Compound, Space group, Case, Theory, Remark, Atomic volume [A^3/atom], experimental value
ordered GaP0.25Sb0.75, "Cm, #8", -0.8% biaxial strain parallel to (001), PBEsol, -, 26.0, -
ordered K0.5Na0.5CsSe, "P4mm, #99", -, HSE06, -, 41.2, -
ZnCuGaAl, Cmme, -, PET-OMat-S (machine-learned potential), doubtful: it relaxed to a cell whose proportions differ from the given one's by over 8%, 15.0, -
Mg2Zn5Te7, "R3m, #160", -, PBEsol, -, 29.4, -
CaIn4Bi2, "C2/m, #12", -, HSE06, -, 28.4, -
KAuCl2, "P63/mmc, #194", -, PET-MAD-S 1.6 (machine-learned potential), -, 36.8, -
PbSnSSe, "R3m, #160", under an applied pressure of 0.5 GPa, PBEsol, -, 25.8, -
PtPbAsO6, P312, -, r²SCAN+rVV10, -, 12.4, -
RuZn2Ga, "P63/mmc, #194", -, SOGGA, -, 14.8, -
KPdO6Br, P312, -, r²SCAN+D3(BJ)-ATM, -, 14.3, -
CaAuAs, "P-6m2, #187", +1.5% uniaxial strain parallel to [1-100], r²SCAN+D3(BJ)-ATM+SOC, -, 22.4, -
Cs2KNaOI2, "Immm, #71", -, r²SCAN+D3(BJ), -, 36.9, -
Sn2CSi5, P-42m, -, LDA, -, 19.8, -
strontium metavanadate, "C2/m, #12", -, vdW-DF3-opt2, doubtful: it relaxed to a cell whose proportions differ from the given one's by over 8%, 14.9, SrV2O6 (Pnma): volume 12.49 Å³/atom (diffraction)
silver aluminum selenide, "P42/m, #84", -, MACE-MPA-0 (machine-learned potential), -, 32.1, AgAlSe2 (I-42d): volume 23.83 Å³/atom (diffraction)
Nb3WMo4, P4/mmm, -, PET-MAD-S 1.6 (machine-learned potential), -, 16.6, -
In4PBiSb2, "Amm2, #38", -, AM05, -, 33.7, -
NiPt3Al8, Pm-3m, -, HSE06, -, 16.6, -
In2GaSb3, "I-4m2, #119", -, LDA, -, 31.7, -
ordered Cd0.25Zn0.75S0.75Te0.25, "P3m1, #156", -, PET-MAD-S 1.6 (machine-learned potential), -, 23.2, -
Hf4AlB2Te, "P-6m2, #187", -, r²SCAN, -, 18.3, -
ordered CdS0.75Te0.25, "Cm, #8", -0.5% uniaxial strain parallel to [100], r²SCAN+rVV10, -, 27.2, -
Rb2YScSe4, "P2/m, #10", +2.4% uniaxial strain parallel to [001], r²SCAN, -, 29.6, -
PbNbO3, Pm-3m, -, r²SCAN-L, -, 13.4, -
KCa2InBr6, "R3, #146", -, r²SCAN+SOC, -, 35.0, -
Cd6S2Te3Se, "Cm, #8", -, r²SCAN, -, 30.7, -
LaCeY6Ag4, "I4/mmm, #139", -, PBEsol, -, 25.5, -
ordered In0.2Al0.8Sb0.4P0.6, "Cm, #8", -, MS-B86bl, -, 25.1, -
Ga4NP2As, I-42m, -, PBEsol, -, 18.0, -
AgIrZn2, "I-4m2, #119", -, r²SCAN-L, -, 14.9, -
BaMg2As2O8, "R-3, #148", under an applied pressure of 1.5 GPa, r²SCAN, -, 12.7, -
ordered In0.75Al0.25P, "R3m, #160", -, LDA+SOC, -, 23.5, -